First-principles data

HSE predicts that SrRbAs (space group P4/nmm) has a calculated band gap of 1.46 eV.
r²SCAN+U gives FeLiO2 (space group Pna21) a calculated band gap of 3.54 eV.
In experiments on MnSi (P213), the band gap is 0 eV (a metal, no gap). r²SCAN gives B20 MnSi (space group P213) a calculated band gap of 0.00 eV.
HSE gives SrRaB2O5 (space group P4/nbm) a calculated band gap of 6.48 eV.
Experiment gives CrFeO3 (alloy, R-3c) a band gap of 1.67 eV (diffuse reflectance at room temperature). r²SCAN+U gives CrFeO3 (space group R-3) a calculated band gap of 1.71 eV.
r²SCAN+U gives Mn4AsCl5 (space group I41/amd) a calculated band gap of 2.57 eV.
r²SCAN predicts that Mn2YCaSi2 (space group P4mm) has a calculated band gap of 0.00 eV.
r²SCAN predicts that Cr2Al (space group I4/mmm) has a calculated band gap of 0.00 eV.
DD-RSH-CAM with spin-orbit coupling predicts that AlBa2F7 (space group P42/m) has a calculated band gap of 12.70 eV.
HSE gives AlOF (space group I4/mmm) a calculated band gap of 8.18 eV.
HSE gives ZnLuPO (space group R-3m) a calculated band gap of 1.80 eV.
r²SCAN gives Ba3Fe2O5Br2 (space group I4/mmm) a calculated band gap of 1.85 eV.